DFT results

Compound; Symmetry; Case; Theory; Remark; Result; measured
HCl/a-SiO2 (2.1 OSiMe3 nm⁻², 2.1 OH nm⁻²); -; molecularly adsorbed at 0.69 per nm²; rev-vdW-DF2//r2SCAN+rVV10; "not checked against measurements; one small patch, and a learned potential made the glass; the surface is metastable, as it has a lower form"; ΔE_ads (negative means binding) -0.39 eV; -
diamond (C); -; B_C-B_C complex, charge 0, atom: C with 4 C at 1.54 to 1.57 Å, 2.4 Å from the defect; HSE06 ΔSCF on r2SCAN geometries; such values missed their lab check; ΔBE(C 1s) vs. defect-free bulk 0.12 eV; -
intralayer H interstitial in free-standing monolayer InSe; -; -; dielectric-dependent range-separated hybrid r2SCAN; such values missed their lab check; "trap level E_t − E_v (+/-) 2.02 eV; trap depth E_c − E_t (+/-) 1.16 eV; ε(+1/-1) − E_vac -4.93 eV"; -
the gas-phase dissociative ionization e⁻ + SiH3(vinyl) → SiH2(vinyl)⁺ + H + 2 e⁻; -; -; r2SCAN-D4//ωB97X-D3(BJ); not checked against measurements; thermodynamic threshold energy at 0 K 10.94 eV; -
the gas-phase dissociative ionization e⁻ + OsO3 → OsO2⁺ + O + 2 e⁻; -; -; r2SCAN-D4//ωB97X-D3(BJ); not checked against measurements; thermodynamic threshold energy at 0 K 16.23 eV; -
InGaZnO4 with an amorphous structure; -; "Ga atom (bonded to 4 O; 3.78 Å from the defect) at an O vacancy holding two H (charge 0; as two H on metals; the missing O was bonded to 2 Ga and 1 Zn; nearest metals Ga at 1.7 Å, Ga at 1.9 Å, Zn at 2.0 Å, Zn at 3.8 Å and In at 3.9 Å)"; DFT (r2SCAN); "not checked against measurements; a learned potential made the glass; with the core hole its sign may differ"; "Ga 1s binding energy shift in the initial-state approximation, relative to the Ga mean in the pristine film 0.31 eV; initial-state Ga 1s core-level binding energy shift relative to the same atom in the defect-free structure -0.04 eV"; -
the aqueous oxidation of the Si-Si bond of Si(SiH3)(CH3)(OH)-SiH3 (a cluster model of silicon with carbon) by HO2⁻; -; 3 further explicit waters, etchant at 1 mol/L, multistep oxidation; LC-ωPBE-D3(BJ)/SMD//B3LYP-D4; this method missed its lab check; "complexation free energy at 25 °C (reactant complex minus separated reactants) -8.9 kJ mol⁻¹; ΔG‡(TS1) vs. separated reactants (Si–O formation, 25 °C) 34.2 kJ mol⁻¹; ΔG_IM relative to the sum of the isolated reactants (adduct intermediate, T = 25 °C) 33.5 kJ mol⁻¹; free energy of the second transition state (Si–O bond forming, Si–Si and O–O bonds breaking, hydrogen transfer) with respect to the isolated reactants at 25 °C 48.0 kJ mol⁻¹; product-complex free energy at 25 °C, referenced to the free reactants -530.9 kJ mol⁻¹"; -
β-phase Si3N4(0001) with 6.0 nm⁻² NH2 and 6.0 nm⁻² NH, with 6.0 nm⁻² NH2 exchanged for Cl; -; cell area 1.50 nm²; r2SCAN+rVV10; -; total number of ruptured back bonds in the cell 0.0; -
3-atom Rh cluster on chlorinated monoclinic HfO2(-111), with 2.3 terminal Cl and 6.9 bridging Cl per nm²; -; most stable isomer identified, with any surface reaction; DFT (PBEsol); "the same calculation in r2SCAN+rVV10 missed its lab check; an atom lies within the surface; it reacts with the surface, and a lower structure may well be missing"; "ΔE per atom relative to bulk metal 1.64 eV; cluster binding energy per atom with respect to atoms in vacuum (> 0 if bound) 5.04 eV"; -
cubic BAs; F-43m, No. 216; Ni_i defect; DD-RSH-CAM; "a lower state may be missing; this method missed its lab check on levels"; "0–0 transition energy for hole capture starting from charge state 0 1.24 eV; relaxation energy for hole capture in charge state 0 0.09 eV; luminescence band maximum for radiative capture of a hole by the defect with charge 0 1.15 eV; full width at half maximum of the emission band at room temperature for hole capture at charge 0 0.16 eV"; -
Li3Pb; Fm-3m, No. 225; -; DFT (r2SCAN); -; lattice parameter a 6.669 angstrom; a = 6.687 Å (295 K, X-ray diffraction)
Nb; Im-3m; Si on Nb's site at the 1/2⟨111⟩ screw dislocation, Burgers vector 1/2⟨111⟩, line along ⟨111⟩, one defect per 8.5 Å of line; DFT (PBEsol); the same calculation in r2SCAN missed its lab check in other metals; binding energy to the dislocation (positive = attractive) 0.20 eV; -